Calculated properties

Compound & Symmetry & Case & Functional & Remark & Volume [A^3/atom] & experimental value \\
\hline
Mg4ZnO5 & R-3m & +3% biaxial strain in the (10-10) plane & SevenNet-l3i5+D3(BJ) (machine-learned potential) & - & 9.8 & - \\
C & Fd-3m & +1.5% biaxial strain in the (001) plane & AIREBO (force field) & - & 5.8 & unstrained C (Fd-3m): volume = 5.67 Å³/atom (283 K, diffraction) \\
SnGeO2 & No. 129 & -3% isotropic strain within the (001) plane & LDA & - & 14.3 & - \\
Ge5C & Imm2 & - & PBE & - & 19.5 & - \\
Fe4Co intermetallic & No. 166 & - & PBEsol & doubtful & 9.8 & - \\
lanthanum titanium cobalt oxide (La2TiCoO6) & No. 225 & - & PBEsol & - & 11.4 & - \\
KLaTi2O6 & P4/mmm & +1.5% uniaxial strain along [100] & PET-OMat-S (machine-learned potential) & - & 12.3 & - \\
Ti2MgP2O10 & No. 14 & - & PET-OMat-S+D3(BJ) (machine-learned potential) & - & 11.7 & - \\
barium tin titanium oxide (Ba2SnTiO6) & No. 99 & P4mm starting geometry & rSCAN & - & 13.5 & - \\
FeCo3 intermetallic & No. 65 & - & MEAM (force field) & - & 11.3 & - \\
CuPt-ordered GaInAs2 & - & - & WC & - & 26.0 & - \\
Mn2AuIn intermetallic & No. 123 & - & PBE & - & 17.3 & - \\
Re2Cr intermetallic & No. 164 & - & PBEsol & - & 13.7 & - \\
Ta3NbO10 & P4mm & - & PET-OMat-S (machine-learned potential) & - & 19.4 & - \\
indium gallium aluminum selenide (In2GaAlSe6) & No. 146 & +1.5% uniaxial deformation along [0001] & PBEsol & - & 23.2 & - \\
cubic SrTiO3 & Pm-3m & at 5 GPa & LDA & - & 11.2 & SrTiO3 (Pm-3m) at ambient pressure: volume = 11.91 Å³/atom (diffraction) \\
Mn3Al & I4/mmm & -2% biaxial strain in the (001) plane & optB86b-vdW & - & 12.0 & - \\
titanium palladium cobalt silicide (Ti2PdCoSi4) & No. 6 & at a pressure of 3 GPa & PBEsol & - & 13.4 & - \\
aluminum hafnium carbide (Al4HfC4) & No. 164 & - & PBE & - & 11.9 & - \\
Pd2NiCd & Pmm2 & - & LDA & - & 14.1 & - \\
Ba2SbVO6 & No. 225 & - & PBEsol & - & 13.2 & - \\
zirconium titanium oxide (ZrTi2O6) & No. 5 & +1.5% isotropic strain within the (100) plane & rigid-ion Morse (force field) & - & 22.0 & - \\
zinc tin oxide (ZnSnO2) & No. 25 & - & PBE+D3(BJ) & - & 16.4 & - \\
GeSi4 & No. 166 & - & GFN1-xTB (tight binding) & - & 22.4 & - \\
Cu & No. 213 & - & PBEsol & - & 11.7 & Cu (Fm-3m): volume = 11.81 Å³/atom (diffraction) \\
In2PSb & No. 160 & +1% isotropic strain within the (0001) plane & PET-OMat-S (machine-learned potential) & - & 31.8 & - \\
Zn2CdS2Se & No. 156 & - & PBEsol & - & 22.0 & - \\
magnesium cadmium selenide (MgCd2Se3) & No. 119 & - & MACE-MPA-0 (machine-learned potential) & - & 29.2 & - \\
Si4CGe3 & No. 38 & +1.6% uniaxial deformation along [010] & PBE+D3(BJ) & - & 18.4 & - \\
vanadium molybdenum nitride (VMo2N3) & No. 187 & - & LDA & - & 9.2 & - \\
lithium silver chloride (LiAgCl2) & No. 156 & - & PBE & - & 24.3 & - \\
hafnium niobium aluminum carbide (HfNbAlC) & No. 164 & P-3m1 ordering, 0% unlike pairs & PET-MAD-S 1.6 (machine-learned potential) & - & 15.4 & - \\